Benchmark for Ba2Ni(OH)6 (P21/c)

Volume
- calculated, r2SCAN+U: 10.55 Å³/atom
- expt.: 10.58 Å³/atom (298 K, diffraction)